DFT results

- YLiS<sub>2</sub> (space group R-3m): DFT-HSE06 calculated smallest direct gap 3.98 eV, bandgap calculated with spin–orbit coupling (SOC) 2.83 eV
- Ba2Zn2P3 (space group C2/m): r2SCAN+rVV10 mean atomic volume 24 Å3/atom
- AlTaO4 (space group C2/m), interstitial Cu: the study of a defect (r2SCAN, against HSE06's band edges) ΔH<sub>f</sub> of the defect at E<sub>F</sub> = E<sub>VBM</sub> + E<sub>g</sub>/2 in its most favorable growth limit 1.21 eV, midgap interstitial formation energy E<sub>form</sub> relative to the elemental phase 1.21 eV
- Mg<sub>2</sub>Si<sub>5</sub>N<sub>8</sub> (space group Cc): DFT-HSE06 calculated smallest direct gap 4.78 eV, density 2.98 g/cc, energy relative to competing phases 52 meV/atom
- Ca<sub>2</sub>K<sub>3</sub>F<sub>7</sub> (space group I4/mmm): DFT-HSE06 calculated smallest direct gap 8.26 eV
- LiBC<sub>4</sub>N<sub>4</sub> (space group P-43m): r2SCAN+rVV10 bulk modulus B 32 GPa
- Ru<sub>16</sub>FeSi<sub>15</sub> (space group Fm-3m): DFT-r2SCAN maximum on-site magnetic moment 3.34 μ_B, spontaneous magnetization 0.00 T, modulus of the electron spin polarization P(E<sub>F</sub>) 0.00 %, ferromagnetic stabilization energy relative to the lowest competing magnetic order -44 meV per magnetic atom
- NbNi4 (space group Imma): DFT-r2SCAN total magnetic moment per atom 0.0 μB/atom
- beta-HfF<sub>4</sub>: DFT-r2SCAN total magnetic moment per atom 0.0 μB/atom
- Sc3Ni2 (space group R-3): DFT-r2SCAN mean atomic volume 18 Å3/atom
- BiMgS2Br (space group C2/m), (20-3) surface: DFT-r2SCAN surface energy per unit area 0.4 J/m^2
- ZrCuCsS<sub>3</sub> (space group Cmcm): r2SCAN+rVV10 calculated band gap 0.8 eV [expt.: band gap = 1.42 eV (diffuse reflectance)]
- Al<sub>2</sub>ScGe<sub>2</sub> (space group P-3m1): DFT-r2SCAN calculated band gap 0.0 eV
- Fe<sub>4</sub>CaB<sub>4</sub> (space group P4<sub>2</sub>/n), double counting: fixed, kelvin: 600: r2SCAN+DMFT at 600 K with a fixed double counting magnetic-ion contribution to the states at the poorer edge of the DMFT gap (0 if there is no gap or a wide band sets it) 0.00 %
- CdAg<sub>2</sub>SiTe<sub>4</sub> (space group I-42m): DFT-r2SCAN calculated band gap 0.6 eV
- Cu2MgSiSe3S (space group Pmn21): DFT-HSE06 calculated smallest direct gap 2.46 eV
- VInO<sub>4</sub>-V: HSE06 with spin-orbit coupling where it matters, over all directions CBM effective mass 2.16 mₑ
- SnAl<sub>2</sub>Te (space group I-42d): HSE06+D3 total magnetic moment per atom 0.0 μB/atom
- Tb<sub>5</sub>PbTe<sub>4</sub> (space group I4/m): r2SCAN+rVV10 formation energy -1.5 eV per atom
- Lu7Y8ScO16(O2)8 (space group Cm): DFT-HSE06 bandgap calculated with spin–orbit coupling (SOC) 5.75 eV
- inverse spinel In<sub>2</sub>MgO<sub>4</sub> (space group Imma): DFT-r2SCAN density 6.02 g/cc, energy relative to competing phases 33 meV/atom, cohesive energy per atom 4.69 eV per atom
- InZn<sub>2</sub>Ti<sub>2</sub> (space group P4/m): r2SCAN+rVV10 density 6.89 g/cc, energy relative to competing phases 86 meV/atom, cohesive energy per atom 3.37 eV per atom, total density of states (TDOS) at E<sub>F</sub> 0.43 per eV per atom
- Sc<sub>2</sub>AsS (space group R-3m), temperature: 1800: PET-MAD spread in axial thermal expansivity (largest minus smallest) from 300 to 1800 K, by molecular dynamics with a foundation-model potential 0.6 ppm/K
- Ca2LaSnN (space group P4/mmm), (100) surface: DFT-r2SCAN surface energy per unit area 1.1 J/m^2